Simulation summary

Task: estimate the DFT (PBE) result for ordered PtGe₀.₅Si₀.₅ (Pmn2₁, orthorhombic) (-1% biaxial strain in the (010) plane).
Answer: mean atomic volume 16.0 Å3/atom

Q: What does PET-OMat-S (machine-learned potential) give for NbCrSi (P6̄2m, hexagonal)?
A: The mean atomic volume is 14.2 Å3/atom.

Task: estimate the PET-OMAD-S (machine-learned potential) result for RhCuAl₄ (P4/mmm, tetragonal).
Answer: lowest zone-centre optic mode frequency (negative when imaginary) 101.3 cm⁻¹

Q: What does DFT (PBEsol) give for TaV2MoCN3 (P3m1)?
A: The calculated energy gap is 0.00 eV.

Task: estimate the DFT-LDA result for GaAlB2N4 (Pmm2).
Answer: calculated energy gap 2.41 eV

Task: estimate the DFT (PBEsol) result for AgBSi (P6₃/mmc, hexagonal).
Answer: a 3.426 angstrom, unit cell dimension c 8.079 angstrom, calculated density 5.935 g/cm3 and average nearest-neighbor distance 2.261 angstrom

Task: estimate the DFT (PBE) result for ordered Ge₁.₅Si₁.₅N₄ (C2, monoclinic) (+1% biaxial strain in the (010) plane).
Answer: mean atomic volume 10.7 Å3/atom

Q: What does PBE+D3(BJ) give for Al₂NP (P6̄m2, hexagonal) (remark: without LO-TO splitting)?
A: The highest phonon wavenumber at q = 0 (without LO–TO splitting) is 742 cm⁻¹.

Q: What does PET-MAD-S 1.6 (machine-learned potential) give for BaSrH4 (P4/mmm)?
A: The formation enthalpy is -0.62 eV per atom.

Q: What does r2SCAN meta-GGA give for Ta₂Nb₄AsP₅ (Cm, monoclinic) (+2% uniaxial strain along [010])?
A: The a is 11.90 angstrom, the b lattice parameter is 3.409 angstrom, the unit cell dimension c is 10.02 angstrom, the calculated density is 8.202 g/cm3, the average nearest-neighbor distance is 2.544 angstrom and the shortest Ta–neighbor distance in the first coordination shell is 2.538 angstrom.

Task: estimate the rev-vdW-DF2 result for ordered GeS₀.₂₅Se₀.₅Te₀.₂₅ (Pm, monoclinic).
Answer: harmonic average of the effective mass of holes over crystal directions 0.313 mₑ

Experiment gives Pt3Ga (Pm-3m) a formation enthalpy of -165 kJ/mol, or -0.428 eV/atom (powder, direct synthesis calorimetry at 1373 K).
Q: What does DFT (PBEsol) give for L12 Pt3Ga (Pm-3m)?
A: The formation enthalpy is -0.45 eV per atom.

Task: estimate the MACE-MPA-0 (machine-learned potential) result for MgHg3Se4 (Pm).
Answer: lowest zone-centre optic mode frequency (negative when imaginary) 18.88 cm⁻¹

As measured, SbSI (Pnma) has a = 8.52, b = 4.1, c = 10.13 Å (diffraction, on the paper's own axes) and a density of 5.33 g/cm³ (308 K, X-ray).
Task: estimate the PBE+D3(BJ) result for SbSI (Pnma, orthorhombic).
Answer: a 8.433 angstrom, b lattice parameter 4.057 angstrom, unit cell dimension c 10.10 angstrom, calculated density 5.395 g/cm3, average nearest-neighbor distance 2.711 angstrom and shortest Sb–neighbor distance in the first coordination shell 2.507 angstrom

In the lab, Ta (Im-3m) at ambient pressure shows a band gap of 0 eV (a metal, no gap).
Task: estimate the DFT (PBEsol) result for Ta (Im-3m) (at 12 GPa).
Answer: calculated energy gap 0.00 eV

Q: What does PET-MAD-S 1.6 (machine-learned potential) give for TiGeO₄ (Cmmm, orthorhombic) (+1% biaxial strain in the (100) plane)?
A: The mean atomic volume is 10.0 Å3/atom.

Q: What does DFT (PBE) give for YNiO₃ (R3̄c, rhombohedral)?
A: The calculated energy gap is 0.00 eV.

Task: estimate the r2SCAN meta-GGA result for Co₂NiIn (I4/mmm, tetragonal) (-1.2% biaxial strain in the (001) plane).
Answer: density of states within about 0.2 eV of the Fermi energy 0.710 states/eV per atom, ⟨vF⟩ 3.800 10⁵ m/s, spin polarization near EF -54.52 % and maximum local spin moment 1.877 Bohr magnetons

Q: What does DFT (PBE) give for CaMg₂AsBi (P3m1, trigonal)?
A: The electron effective mass is 0.08 mₑ.

Q: What does rSCAN give for PdZnAl (F4̄3m, cubic)?
A: The formation enthalpy is -0.43 eV per atom.

Task: estimate the AM05 result for Nb₄AlN₅ (C2/m, monoclinic) (-1% biaxial strain in the (100) plane).
Answer: density of states within about 0.2 eV of the Fermi energy 0.336 states/eV per atom

When Cd2SnO4 (Pbam) is measured, the volume is 12.51 Å³/atom (diffraction).
Task: estimate the DFT-LDA result for inverse spinel Cd₂SnO₄ (Imma, orthorhombic).
Answer: mean atomic volume 13.7 Å3/atom

Task: estimate the PBE0@PBE result for ordered In₀.₅Al₀.₅P₀.₅As₀.₅ (R3m, rhombohedral) (-0.5% biaxial strain in the (0001) plane).
Answer: calculated Eg^dir 2.155 eV

Task: estimate the SevenNet-l3i5 (machine-learned potential) result for Mn₃Ni₃Sn₂ (Amm2, orthorhombic) (-2.4% biaxial strain in the (001) plane).
Answer: mean atomic volume 13.4 Å3/atom